Computed values

Compound; Space group; lab value; Functional; Result
Sr3Al3TaSi2O14; P321; -; r2SCAN shifted to the HSE06 gap; "real part of the refractive index at 589 nm with the electric field perpendicular to c 1.73; refractive index along the c axis at 589 nm 1.75"
orthorhombic Y5IrPd2; Pbam, orthorhombic; -; DFT-r2SCAN; "intensity reflection coefficient at 450 nm 36 %; intensity reflection coefficient at 550 nm 52 %; intensity reflection coefficient at 633 nm 56 %; intensity reflection coefficient at 650 nm 57 %"
monoclinic Sr2CrF8; C2/m, monoclinic; -; r2SCAN+U; "average Sr Bader charge 1.74 e; average Cr Bader charge 2.35 e; average F Bader charge -0.73 e"
cubic Rb4Pa3US12; Im-3m, cubic; -; r2SCAN+rVV10; "energy above the convex hull 1 meV atom⁻¹; cohesive energy (E_coh) 5.10 eV atom⁻¹; crystallographic density D_x 4.82 g/cc; heat of formation with spin-orbit effects included -1.772 eV atom⁻¹"
trigonal RbYMo2O8; P-3m1, trigonal; -; r2SCAN shifted to the HSE06 gap; "long-wavelength refractive index 1.78; clamped-ion dielectric permittivity ε(∞) 3.16; index of refraction at 589 nm 1.81; optical anisotropy Δn in the long-wavelength limit 0.043; refractive-index anisotropy at 589 nm 0.044; Abbe value 31"
monoclinic Ti5TaN6; C2/m, monoclinic; -; DFT-r2SCAN; "mean Bader atomic volume of titanium 7.8 Å3; mean Bader atomic volume of tantalum 10.4 Å3; mean Bader atomic volume of nitrogen 11.2 Å3"
La4PtAsTe2; P2/m; -; r2SCAN+rVV10; "unscreened plasma frequency 2.24 eV; root mean square (RMS) electron velocity on the Fermi surface 2.86 ×10⁵ m/s; ρ_0λ product 29.5 ×10⁻¹⁶ Ω m²; minimum plasma frequency 1.73 eV; plasma frequency along the direction where it is highest 2.69 eV; best-axis ρλ 20.5 ×10⁻¹⁶ Ω m²"
orthorhombic La2Pd2Au; Cmmm, orthorhombic; -; DFT-r2SCAN; "unscreened intraband plasma energy 4.30 eV; lowest bare plasma energy over all polarisations 4.09 eV; lowest plasmon frequency 11.10 eV; LSPR quality factor −ε′/ε″ (λ = 633 nm) 0.07; opaque-surface solar absorptance α_sol 46 %; VLT (10 nm film) 40 %"
orthorhombic AgCuCdCl4; Imma, orthorhombic; -; r2SCAN+SOC; r2SCAN band gap with spin-orbit coupling 0.71 eV
monoclinic CsAcSnS3; P21/m, monoclinic; -; r2SCAN+rVV10 shifted to the HSE06 gap; "refractive index at 589 nm for light polarized almost perpendicular to the bc plane 2.20; index of refraction at 589 nm for light polarized 8° from the c-axis 2.28; refractive index n along [010] at λ = 589 nm 3.03"
tetragonal Sc5Mg2Pd2Au; P4/mbm, tetragonal; -; DFT-r2SCAN; "magnitude of the Pd quadrupole coupling constant 161 MHz; max. NQR freq. (Pd) 44.3 MHz"
V2Rh3Ir3; Pmmm; -; DFT-r2SCAN; "EFG V_zz (V) 0.49 ×10²¹ V/m²; electric field gradient asymmetry η at the vanadium nucleus 0.94; magnitude of the V quadrupole coupling constant 0.616 MHz; max. NQR freq. (V) 0.120 MHz"
monoclinic Ba5P3; C2/m, monoclinic; -; r2SCAN+rVV10; "average Ba Bader charge 1.14 e; average P Bader charge -1.90 e"
monoclinic SrZnIn; C2/m, monoclinic; -; DFT-r2SCAN; "Im ε_inter at ħω = 3 eV 12; Im ε_inter at ħω = 5 eV 3.9"
tetragonal LiY4Ru3; P4/mmm, tetragonal; -; DFT-r2SCAN; "intensity reflection coefficient at 450 nm 44 %; intensity reflection coefficient at 550 nm 53 %; intensity reflection coefficient at 633 nm 54 %; intensity reflection coefficient at 650 nm 54 %"
skutterudite NiP3; -; -; DFT-r2SCAN; "unscreened plasma frequency 2.67 eV; root mean square (RMS) electron velocity on the Fermi surface 2.88 ×10⁵ m/s; ρ_0λ product 21.5 ×10⁻¹⁶ Ω m²"
tetragonal Y3HfRh4; P4/mmm, tetragonal; -; DFT-r2SCAN; formation energy per atom -0.89 eV atom⁻¹
vacancy-ordered double perovskite Cs2PdBr6; Fm-3m, cubic; band gap 1.58 eV (single crystal, diffuse reflectance); DFT-HSE06; "theoretical direct gap E_g^dir 1.52 eV; theoretical electronic band gap E_g with SOC included 1.42 eV"
monoclinic Rb4ThO4; C2/m, monoclinic; -; DFT-r2SCAN; "EFG V_zz (Th) 52.4 ×10²¹ V/m²; electric field gradient asymmetry η at the thorium nucleus 0.06; magnitude of the Th quadrupole coupling constant 3938 MHz; max. NQR freq. (Th) 1181 MHz"
orthorhombic Ru5RhAl6; Cmmm, orthorhombic; -; DFT-r2SCAN; "G-modulus 120 GPa; Young's modulus E 305 GPa; Poisson's ratio 0.27; crystallographic density D_x 8.05 g/cc; hydrostatic bulk modulus 221 GPa; universal anisotropy 0.08"
monoclinic Ba2FeScO5; P21/m, monoclinic; -; r2SCAN+U; "elastic constant C11 125 GPa; elastic constant C12 55.4 GPa; elastic constant C13 94.2 GPa; elastic constant C22 216 GPa; elastic constant C23 69.2 GPa; elastic constant C33 187 GPa"
trigonal HfMnSb2; P-3m1, trigonal; -; DFT-r2SCAN; "normalized volume derivative of the magnetic moment, (V/M)(dM/dV) 0.42; hydrostatic bulk modulus 67.8 GPa"
orthorhombic BaLaAg10; Pmmm, orthorhombic; -; DFT-r2SCAN; "occupation n_5p per Ba atom 6.0; occupied Ba 5p band center relative to the Fermi level -14.11 eV; occupation n_5d per La atom 2.2; occupied La 5d band center relative to the Fermi level -2.21 eV; occupation n_4f per La atom 0.1; occupied La 4f band center relative to the Fermi level -2.47 eV"
tetragonal Gd5In3O; I4/mcm, tetragonal; -; DFT-r2SCAN; formation energy per atom -1.13 eV atom⁻¹